* orthorhombic CaLu₂O₄ (space group Pnma, orthorhombic): r2SCAN εs 27.2
* orthorhombic CaY₂O₄ (space group Pnma, orthorhombic): a learned potential, harmonic, on a structure that the potential relaxed and DFT didn't MLIP-predicted lowest ω_opt(Γ) (< 0 if imaginary) 62 cm-1, MLIP highest zone-center phonon frequency without the non-analytical correction 664 cm-1, lowest vibrational wavenumber among modes that double the unit cell (machine-learned force field, negative when imaginary) 48 cm-1, largest imaginary phonon frequency from a machine-learning potential (given as negative, 0 if none) 0 cm-1, MLIP maximum phonon frequency 696 cm-1, MLIP-predicted mean phonon wavenumber 307 cm-1
* orthorhombic Sr₄CoTaO₈ (space group Cmmm, orthorhombic): r²SCAN+U modulus of elasticity in shear 84 GPa, elastic modulus (E) 211 GPa
* monoclinic Hg₂ZnTe₃ (space group Cc, monoclinic): r²SCAN+rVV10 crystal density 7.28 g/cc, signed distance to the hull of all other phases (positive above) 5 meV/atom, E_coh 2.06 eV/atom
* post-perovskite CaSnO₃: r2SCAN cell volume per atom 12.2 Å³ per atom [observed: CaSnO3 (Pm-3m): volume 10.97 Å³/atom (diffraction)]
* trigonal KNi₂S₂ (space group P3̄m1, trigonal): r2SCAN modulus of elasticity in shear 33 GPa, elastic modulus (E) 85 GPa
* rhombohedral Hf₂ZrC₂ (space group R3̄m, rhombohedral): r2SCAN cell volume per atom 15.2 Å³ per atom
* calcio-olivine (Ca₂SiO₄): r²SCAN+U, at the ground state's structure estimated energy gap from the Eu²⁺ 5d level to the bottom of the conduction band 0.83 eV
* rhombohedral BiAl(BO₃)₂ (space group R3̄, rhombohedral): r2SCAN crystal density 5.77 g/cc, signed distance to the hull of all other phases (positive above) 1 meV/atom, E_coh 5.99 eV/atom
* ZnAl₂O₄ spinel: diffusion Monte Carlo on cohesion (with LDA's fixed nodes, against r²SCAN) cohesive energy correction ΔE_coh from diffusion quantum Monte Carlo -0.08 eV/atom
* orthorhombic TiV₂Mo₃B₄ (space group Amm2, orthorhombic): r2SCAN bulk modulus K 285 GPa
* orthorhombic Y₃Mg₅ (space group Cmmm, orthorhombic): r2SCAN net magnetic moment μ 0.00 Bohr magnetons per atom
* roterbärite (BiCuPdSe₃): r2SCAN modulus of elasticity in shear 18 GPa, elastic modulus (E) 48 GPa
* tetragonal NaLiO (space group P4/nmm, tetragonal): r2SCAN modulus of elasticity in shear 48 GPa, elastic modulus (E) 117 GPa
* rhombohedral LiSnP (space group R3̄m, rhombohedral): r²SCAN+rVV10 cell volume per atom 20.4 Å³ per atom
* tetragonal Lu₄HfN₅ (space group I4/mmm, tetragonal): r2SCAN bulk modulus K 204 GPa
* cubic ThIr₃ (space group Pm3̄m, cubic): r2SCAN bulk modulus K 227 GPa
* orthorhombic Bi₃NbO₇(001) slab (space group C222₁, orthorhombic): r²SCAN+rVV10 (remark: from the mean of two faces 1.1 eV apart; about 1.3 eV less on a face of like energy) electron affinity (semilocal DFT) 3.01 eV, ionisation potential from a semi-local functional 5.31 eV
* tetragonal Cd₄Te₃Se (space group I4̄2m, tetragonal): DD-r²SCANH with spin-orbit coupling DD-r²SCANH direct–fundamental gap difference Eg,dir − Eg 0.00 eV
* tetragonal Sr₅Al₃F₁₉ (space group I4/m, tetragonal): HSE06 computed min. direct gap 9.32 eV, computed band gap including spin-orbit coupling 9.29 eV
* trigonal Li₂Ti₄O₉ (space group P3̄c1, trigonal): r2SCAN crystal density 3.85 g/cc, signed distance to the hull of all other phases (positive above) 4 meV/atom, E_coh 6.29 eV/atom
* tetragonal AgGa₂AsSe₂ (space group I4̄m2, tetragonal), neutral V_Se: r²SCANh ΔM_tot per vacancy 0.00 Bohr magnetons
* Th3Sn2N2 (space group C2/m): r2SCAN net magnetic moment μ 0.00 Bohr magnetons per atom
* triclinic Ti₁₁O₁₈(101) slab (space group P1, triclinic): r2SCAN γ_surf 1.20 J/m²